First-principles data

* ErCa3O4 [Pm-3m, no. 221]: r2SCAN density 5.43 g/cm³, energy above competing phases 99 meV/atom, states at Fermi level 0.18 per eV per atom
* V2Nb [Fd-3m, no. 227], spin-orbit: if heavy: r2SCAN logarithmic mean energy of the phonons that couple in r2SCAN, with any correction for spin-orbit coupling 18.8 meV, London penetration depth without defects in r2SCAN, with any correction for spin-orbit coupling 88 nm, coherence length without defects in r2SCAN, with any correction for spin-orbit coupling 6 nm, spread of the superconducting gap over the Fermi surface in r2SCAN, with any correction for spin-orbit coupling 32 %, product of λ and the phonons' mean square energy in r2SCAN, with any correction for spin-orbit coupling 583 meV², thermodynamic critical field at 0 K 442 mT
* MgLa4 [I4/mmm, no. 139]: r2SCAN largest atomic moment 0.25 μB, magnetisation 0.04 T, size of the spin polarisation at Fermi level 14 %, lead of parallel spins over the best other order 27 meV per magnetic atom
* AlZnCs2As2Br [I-4m2, no. 119]: r2SCAN shear modulus 18 GPa, Young's modulus 45 GPa
* Cu2BaO4 [Cmmm, no. 65]: r2SCAN formation energy -1.4 eV/atom
* Au2Bi4O9 [P-421c, no. 114]: HSE06 volume 16 Å³/atom; vs observed: Au2Bi4O9 (Pbca): volume 15.05 Å³/atom (diffraction)
* Bi2CaSr6F10 (101) surface [I4/mmm, no. 139]: r2SCAN surface energy 0.6 J/m2
* CuRbO [I4/mmm, no. 139], temperature: 300: Boltzmann equation in r²SCAN+U mean lattice thermal conductivity at 300 K by the Boltzmann equation in r2SCAN+U 1.96 W/(m K), lattice thermal conductivity in its worst direction at 300 K by the Boltzmann equation in r2SCAN+U 1.91 W/(m K), ratio of the best direction's lattice thermal conductivity to the worst's at 300 K by the Boltzmann equation in r2SCAN+U 1.08, mean width of the phonons, as a share of their frequency, in r2SCAN+U at 300 K 3.7 %, share of the lattice thermal conductivity that is tunnelling between modes in r2SCAN+U at 300 K 9 %
* HgAsP [P4322]: r²SCAN+rVV10 density 7.29 g/cm³, energy above competing phases 44 meV/atom, cohesive energy 2.41 eV/atom, states at Fermi level 0.07 per eV per atom
* NaVCl6 [C2/c]: r²SCAN+rVV10 density 2.56 g/cm³, cohesive energy 3.20 eV/atom
* Na2LaTcO6 [P21]: r²SCAN with independent particles and HSE06's gap, at long wavelengths long-wave birefringence by independent particles 0.183, long-wave refractive index by independent particles 2.28
* MgSi16O32 [P2/m, no. 10]: HSE06 calculated band gap 3.2 eV
* spinel Rh2MgO4: HSE06 calculated least direct gap 3.12 eV
* TaF3 [C2/m, no. 12]: r²SCAN+rVV10 calculated band gap 0.5 eV
* Zr4O5N2 [I4cm, no. 108]: r2SCAN formation energy -3.1 eV/atom
* Pd3LiH4 (110) surface [Cccm, no. 66]: r2SCAN surface energy 0.8 J/m2
* rhombohedral GeSe (02-21) surface [R3m, no. 160]: r²SCAN+rVV10 surface energy 0.5 J/m2
* TaTiLuO6 [P21/c, no. 14]: HSE06 formation energy -3.3 eV/atom
* Ag3Ge5P6 (110) surface [I-43m, no. 217]: r²SCAN+rVV10 surface energy 1.2 J/m2
* GaAl4P5 [Cmc21], temperature: 300, grain: 20: Boltzmann equation in r²SCAN+rVV10 mean lattice thermal conductivity at 300 K by the Boltzmann equation in r2SCAN 39.63 W/(m K), lattice thermal conductivity in its worst direction at 300 K by the Boltzmann equation in r2SCAN 33.29 W/(m K), ratio of the best direction's lattice thermal conductivity to the worst's at 300 K by the Boltzmann equation in r2SCAN 1.35, mean width of the phonons, as a share of their frequency, at 300 K by the Boltzmann equation in r2SCAN 0.38 %, share of the lattice thermal conductivity that is tunnelling between modes at 300 K by the Boltzmann equation in r2SCAN 0.70 %, mean lattice thermal conductivity in r2SCAN with dispersion forces at 300 K in grains of 20 nm 5.7 W/(m K)
* GaB2 [P6/mmm, no. 191]: r2SCAN formation energy 0.4 eV/atom
* GeI2 [P63/mmc, no. 194]: r²SCAN+D4 density 5.00 g/cm³, energy above competing phases 130 meV/atom
* Au3GdO6 (02-21) surface [R-3, no. 148]: r2SCAN surface energy 1.0 J/m2
* Pd4Au6Po4Te7 [P-3m1]: r²SCAN+rVV10 volume 24 Å³/atom
* BiTlLiNa [P4/nmm, no. 129]: r2SCAN shear modulus 17 GPa, Young's modulus 43 GPa
* MgRhIn2 [Fm-3m]: r2SCAN volume 18 Å³/atom
* Bi4Ti3O12 [Aea2]: r²SCAN, on the structure from HSE06 electronic permittivity in r2SCAN 6.08
* Fe2YLuLi2H12 [P-4m2, no. 115]: r2SCAN lattice thermal conductivity along a at 300 K by the Boltzmann equation in r2SCAN 5.28 W/(m K), lattice thermal conductivity along b at 300 K by the Boltzmann equation in r2SCAN 5.28 W/(m K), lattice thermal conductivity along c at 300 K by the Boltzmann equation in r2SCAN 4.31 W/(m K), free path beyond which half of the heat is carried at 300 K by the Boltzmann equation in r2SCAN 42.2 nm, mean lattice thermal conductivity with one isotope of each element at 300 K by the Boltzmann equation in r2SCAN 4.97 W/(m K), share of the heat-carrying phonons' scattering that is by four-phonon collisions at 300 K by the Boltzmann equation in r2SCAN 7.0 %
* Be2GeS4 [Pmn21]: r2SCAN density 2.92 g/cm³, energy above competing phases 45 meV/atom, cohesive energy 4.15 eV/atom
* V2Ca3O8 [C2/c, no. 15]: HSE06 volume 13 Å³/atom
* Cd5GeAs2S4 (001) surface [P-4m2, no. 115]: r2SCAN surface energy 0.6 J/m2
* Zr2CaN3 [P-3m1, no. 164]: r2SCAN density 5.71 g/cm³, energy above competing phases -7 meV/atom, cohesive energy 6.47 eV/atom, states at Fermi level 0.19 per eV per atom